Simulation summary

- HfZrPdS6 (P1), +2% biaxial strain in the (010) plane, other dimensions held: r²SCAN+D3(BJ) (remark: doubtful) mean electron mass 0.56 electron masses
- Ba$_2$Fe$_2$OSe$_2$Cl$_2$ (I4/mmm): CHGNet 0.3.0 (machine-learned potential) bulk modulus 58 GPa
- RhTeBr (P3m1): rev-vdW-DF2 energy of formation -0.5 eV per atom
- HgTe (F-43m), -3% biaxial strain in the (110) plane: B1WC energy relative to the unstrained cell 14.40 meV/atom, mean in-plane stress, positive in tension -2.197 GPa
- MgScAlTe$_4$ (I$\bar{4}$), -1% uniaxial deformation along [110]: r²SCANh calculated smallest direct gap 2.518 eV
- K2ZnCl2Br2 (I4/mmm), on the lattice of K2CdCl2Br2: SCAN (remark: doubtful) hole mass (harmonic mean over directions) 2.036 m_e
- IrF$_4$ (Fdd2), under 7.5 GPa: r2SCAN meta-GGA largest spin moment on one atom 0.692 μB
- C$_6$H$_8$Cl$_2$N$_2$Ni (P2/c), under 1.5 GPa: HSE06 hybrid DFT calculated band gap 3.6 eV
- C2H4N2S2 (P21/c), at 1 GPa: r²SCAN+D4 mean electron mass 1.40 electron masses
- Sc2NiC4 (Ibam): BEEF-vdW density of states within about 0.4 eV of the Fermi level 0.273 states/eV per atom
- Re$_5$FeCo$_4$ (P4/mmm): GGA-PBEsol (remark: doubtful) energy of formation 0.2 eV per atom
- Cu$_2$HgGeSTe$_3$ (Cm): MACE-MPA-0 (machine-learned potential) shear modulus (Hill average) 16.43 GPa, Young's modulus (Hill average) 43.68 GPa, Poisson's ratio (Hill average) 0.329, longitudinal speed of sound in a polycrystal 3.234 km/s, transverse speed of sound in a polycrystal 1.632 km/s, elastic Debye temperature 180.7 K
- RePtSe$_2$Te$_2$, freestanding sheet: LDA (VWN) density of states within about 0.2 eV of the Fermi level 0.523 states/eV per atom
- Ta$_2$MnPt$_9$ (P4/mmm), lattice fixed to that of Zr$_2$MnPt$_9$: r2SCAN meta-GGA elastic constant C13 167.6 GPa, elastic constant C33 323.4 GPa, elastic constant C44 118.0 GPa, largest spin moment on one atom 4.434 μB, Poisson's ratio (Hill average) 0.299, longitudinal speed of sound in a polycrystal 4.372 km/s
- TiTaMoCo (Imm2): r2SCAN meta-GGA volume 15 Å³ per atom
- orthorhombic TiPd martensite, -0.5% uniaxial deformation along [001]: r2SCAN meta-GGA lattice constant a 4.572 Å, lattice constant b 2.780 Å, lattice constant c 4.850 Å, density 8.312 g/cm³, mean distance to the nearest neighbour 2.726 Å, shortest distance from Ti to its first shell of neighbours 2.726 Å [experiment: TiPd (Pmma): a = 4.55 Å (powder, X-ray diffraction, on the paper's own axes)]
- AlBiO$_3$ (C2/m), (001) in-plane biaxial strain of +2%: r2SCAN meta-GGA longest distance from Al to its first shell of neighbours 2.010 Å, strain normal to the (001) plane -1.776 %
- Be$_2$GeSiSb$_4$ (I$\bar{4}$): TASK hole mass (harmonic mean over directions) 0.155 m_e
- Ce$_2$HfO$_6$ (P$\bar{3}$m1): r²SCAN+rVV10 calculated smallest direct gap 1.916 eV
- CoCuAs (P4/nmm): r2SCAN meta-GGA net moment 0.2 μB per atom
- Al$_3$SbO$_7$ (R3m), lattice fixed to that of Al$_3$PO$_7$: HSE06 hybrid DFT calculated band gap 3.7 eV
- MoAl$_5$ (P6$_3$22): EAM (force field) volume 17 Å³ per atom [experiment: volume = 15.43 Å³/atom (diffraction)]
- ZnInAsSe (R3m): HSE06 hybrid DFT energy of formation -0.6 eV per atom
- NaAgBaMnV2O8 (P3m1): PBEsol+DMFT largest lasting moment of a d shell in the paramagnet 4.731 μB, largest instantaneous moment of a d shell 4.760 μB